First-principles data

DFT-PBE predicts that the (11-20) surface of hcp Re (P63/mmc) (4.1 Å film) (remark: doubtful: it includes the strain energy of another functional's geometry) has a surface energy per unit area of 3.48 J m⁻².
PBE+D3(BJ) predicts that Hg substituting for Al in InAlN2 (I-42d) (1 in 10) (remark: doubtful: a missing or small moment may come from starting with too little spin, or none) has a total spin moment per cell of 0.000 μ_B and a maximum local spin moment of 0.000 μ_B.
DFT-PBE predicts that As2Cu(1 0 0) surface (Pnnm, #58) (9.5 Å film) has a mean distance to the closest neighbouring atom of 2.395 Å, a film thickness t from the outermost nuclear positions of 8.480 Å and a closest atom–atom distance of 2.333 Å.
DFT-PBEsol predicts that HfO4Ta (P4/mmm, #123) has a D(E) averaged from about 0.2 eV below to about 0.2 eV above E_F of 0.707 states/eV per atom.
MACE-MPA-0 (machine-learned potential) gives Mg6TeSe5 (P31m) a G_VRH of 16.89 GPa, a modulus of elasticity (Hill average) of 45.04 GPa, a highest Γ-point phonon frequency of the simulation cell of 265.5 cm⁻¹, an alloy formation enthalpy from the P63mc parent compounds MgTe and MgSe of 6.133 meV/atom, a Hill-averaged Poisson ratio of 0.333 and a polycrystalline longitudinal sound velocity of 4.539 km/s.
DFT-PBE predicts that CNNbTa(11-20) surface (R3m, #160) (6.3 Å film) has a work function φ of 3.87 eV.
optB88-vdW predicts that NbW3Se2S2Te4 (Pm) (remark: doubtful) has a D(E) averaged from about 0.4 eV below to about 0.4 eV above E_F of 0.300 states/eV per atom.
MACE-MPA-0 (machine-learned potential) gives the neutral lead vacancy in O6Pb2ScTa (Amm2, #38) (30-atom cell, from the pure elements) a formation enthalpy of 2.84 eV.
PBE+D3(BJ) gives a niobium substitutional on tantalum in S4TaW (P-6m2, #187) (under +1% of biaxial strain in the (0001) plane, 1 in 4) a lattice parameter a of 3.260 Å, a unit-cell parameter c of 11.99 Å, an avg. dopant–NN distance (6 neighbors) of 2.459 Å and a volume change per atom of -0.087 %.
PET-OMAD-S+D3(BJ) (machine-learned potential) gives a sheet of Hf2Sn2Se3S5 (Cm) (1 layer) a formation enthalpy of -0.86 eV per atom.
DFT-PBE gives a 2D sheet of MnPS3 (C2/m, #12) (2 layers) (remark: not the ground state) a work function φ of 5.17 eV. Experiment gives MnPS3 (layered MPS3 structure, C2/m) a work function of 5.45 eV (few layers, 13 layers, (001) face, ARPES secondary electron cutoff).
PET-OMat-S (machine-learned potential) gives Cu3Ir (Pm-3m, #221) a cell volume per atom of 12.6 A^3/atom.
DFT (LDA) predicts that Al8Co3 (C2/m, #12) has a cell volume per atom of 12.8 A^3/atom.
DFT-PBEsol predicts that a 2D sheet of Bi3SbSe3Te3 has a harmonic mean of the directional hole effective masses of 0.443 m_0.
PET-OMat-S (machine-learned potential) predicts that the (11-20) surface of delta-WN (P-6m2) (7.2 Å film) has a surface energy per unit area of 1.80 J m⁻².
GLLB-SC gives Cd3Se2Te2Zn (Amm2, #38) a calculated band gap E_g of 1.07 eV.
DFT-PBEsol predicts that SeTe2 (C2, #5) (remark: doubtful: the gap is so narrow that the bands may be crossed or inverted) has a calculated direct gap E_g,dir of 0.077 eV.
PBE+D3(BJ) gives As substituting for S (site 2 of 3) in W2S3Se (P-3m1) (16.7% As) a lattice parameter a of 3.178 Å, a unit-cell parameter c of 24.80 Å, an avg. dopant–NN distance (3 neighbors) of 2.631 Å and a volume change per atom of 0.377 %.
DFT (LDA) predicts that GeS2SbScSe3Sn (P3m1, #156) (remark: doubtful: it includes the strain energy of another functional's geometry) has an alloy formation enthalpy from the P3m1 parent compounds ScSnGeSbSe5 and ScSnGeSbS5 of 33.69 meV/atom.
PET-OMAD-S (machine-learned potential) gives Ga2Li2SSe3 (Cm, #8) a formation enthalpy of -0.79 eV per atom.
DFT-PBEsol gives GeHf2Si3 (C2, #5) a lattice parameter a of 5.051 Å, a cell parameter along the b axis of 8.618 Å, a unit-cell parameter c of 5.128 Å, a D_calc of 8.784 g cm⁻³, a mean distance to the closest neighbouring atom of 2.644 Å and a Hf–neighbour distance averaged over the 10 closest atoms of 2.811 Å.
DFT-PBEsol predicts that Bi4Ni3(0 0 1) surface (C2/m, #12) (16.3 Å film) has a mean distance to the closest neighbouring atom of 2.609 Å, a film thickness t from the outermost nuclear positions of 14.69 Å and a closest atom–atom distance of 2.536 Å.
DFT (LDA) gives the neutral arsenic vacancy (site 1 of 5) in Al6As5P (P3m1, #156) (36-atom cell) an average outward breathing displacement of the defect's nearest neighbours of -0.301 Å and a largest atomic shift in the host crystal of 0.450 Å.
DFT-PBEsol predicts that periclase (MgO) (remark: doubtful: it includes the strain energy of another functional's geometry) has a formation enthalpy of -2.77 eV per atom. As measured, MgO (Fm-3m) has a formation enthalpy of -601.6 kJ/mol.
DFT-r2SCAN predicts that CNbTa (P3m1, #156) (remark: doubtful) has a Fermi-surface average of v_F of 3.825 10⁵ m/s.
DFT-PBEsol predicts that CCr2NNb2(0 1 0) surface (P21/m, #11) (4.6 Å film) (remark: doubtful) has a surface energy per unit area of 3.35 J m⁻².
DFT-PBEsol gives Al6Cu(1 0 0) surface (C2/m, #12) (5.6 Å film) a surface energy per unit area of 1.10 J m⁻².
PET-OMat-S (machine-learned potential) predicts that Al2GaInSb4 (Cm, #8) has a K_0 of 44 GPa.
PBE+D3(BJ) predicts that Bi5SbTe9 (Cm, #8) has a lattice parameter a of 7.553 Å, a cell parameter along the b axis of 13.08 Å, a unit-cell parameter c of 10.38 Å, a D_calc of 7.726 g cm⁻³, a mean distance to the closest neighbouring atom of 3.069 Å and a conventional-cell β of 104.0 °.
PBE+D3(BJ) gives a 2D sheet of ReSSe (R3m, #160) (2 layers) a D(E) averaged from about 0.2 eV below to about 0.2 eV above E_F of 0.685 states/eV per atom.
DFT-PBEsol gives Ge substituting for Si (next to 4 Si) in SnSi3 (P-3m1) (1 in 24) a substitution energy E_sub of -0.06 eV.
DFT-HSE06 gives a neutral Li-on-Sn antisite (site 1 of 2) in LiSbSn2O6 (R3) (30-atom cell) (remark: doubtful) a total spin moment per cell of 0.500 μ_B and a maximum local spin moment of 0.148 μ_B.